DFT results

the manganese nickel oxide MnNi7O12 (Im-3) was studied in PBE+U, where its calculated gap between filled and empty bands at the mesh's k-points, which can be wider than the band gap (0 if under 0.1 eV) equals 0.00 eV.
Within DFT-PBEsol, Ge3Si3N8 (P-6) is found to have a lattice constant a of 7.835 Å, a lattice constant c of 2.995 Å, a density of 4.320 g/cm³ and a mean distance to the nearest neighbour of 1.766 Å.
Within RPBE, LuIn2Ga intermetallic (P4/mmm) (-0.8% strain applied along the [100] axis) is found to have a volume of 23.6 Å³/atom.
In the lab, unstrained C (diamond, Fd-3m) shows a highest zone-centre phonon of 1332 cm⁻¹ (single crystal, Raman). rhombohedral graphite (C) (R-3m) (+1% biaxial strain in the (0001) plane) was studied in GFN1-xTB (tight binding) (remark: without LO-TO splitting), where its highest zone-center phonon equals 1437 cm-1.
CuO (P42/mmc) (+1.6% biaxial strain in the (001) plane, other dimensions held) was studied in DFT-r2SCAN, where its mean distance to the nearest neighbour equals 1.954 Å, its shortest distance from O to its first shell of neighbours equals 1.954 Å and its longest distance from O to its first shell of neighbours equals 1.954 Å.
the silver nickel vanadium fluoride Ag2NiV2F14 (C2/m) was studied in PBE+U, where its calculated gap between filled and empty bands at the mesh's k-points, which can be wider than the band gap (0 if under 0.1 eV) equals 0.16 eV.
Within DFT-PBE, ZrHf3Si2Ge2 (Pmm2) (at 12 GPa) is found to have a density of states within about 0.2 eV of the Fermi level of 0.408 states/eV per atom.
Experiment gives GeO2 (P42/mnm) at ambient pressure a = 4.396 Å (298 K, X-ray powder diffraction). Experiment gives GeO2 (α, tetragonal, P42/mnm) at ambient pressure a density of 6.239 g/cm³ (293 K). rutile germanium oxide (under 2.5 GPa pressure) was studied in DFT-PBEsol, where its lattice constant a equals 4.406 Å, its lattice constant c equals 2.882 Å, its density equals 6.211 g/cm³, its mean distance to the nearest neighbour equals 1.881 Å, its shortest distance from O to its first shell of neighbours equals 1.881 Å and its longest distance from O to its first shell of neighbours equals 1.906 Å.
Within DFT-r2SCAN, B2 ruthenium monosilicide is found to have a volume of 12.4 Å³/atom.
Within DFT-PBEsol, the hafnium vanadium oxide HfVO4 (Cmmm) (under 2 GPa pressure) is found to have a lattice constant a of 6.506 Å, a lattice constant b of 6.567 Å, a lattice constant c of 3.075 Å, a density of 7.418 g/cm³, a mean distance to the nearest neighbour of 1.945 Å and a shortest distance from Hf to its first shell of neighbours of 2.046 Å.
TaWO4 (Cmmm) was studied in DFT (LDA), where its volume equals 11.0 Å³/atom.
the strontium nickel oxide Sr4Ni9O17 (C2) was studied in PBE+U, where its largest spin moment on one atom equals 2.020 μB.
A two-dimensional structure of zirconium tin sulfide ZrSn3S8 (uniaxial ΔL/L_0 = +0.75% along the in-plane direction orthogonal to a shortest lattice vector) was studied in DFT (LDA), where its electron affinity equals 6.22 eV.
Within DFT-PBEsol, lead zirconate titanate 50/50 (P4mm) (under biaxial strain of -2.4% in the (110) plane) is found to have a strain normal to the (110) plane of 1.784 %.
the tantalum niobium telluride TaNbTe8 (P422) was studied in PET-OMat-S (machine-learned potential), where its bulk modulus equals 27 GPa.
luzonite-type In3GaAs4 (P-43m) was studied in DFT-PBEsol, where its shear modulus (Hill average) equals 28.32 GPa, its Young's modulus (Hill average) equals 73.13 GPa, its elastic constant C11 equals 83.61 GPa, its elastic constant C12 equals 45.66 GPa, its elastic constant C44 equals 37.05 GPa and its Poisson's ratio (Hill average) equals 0.291.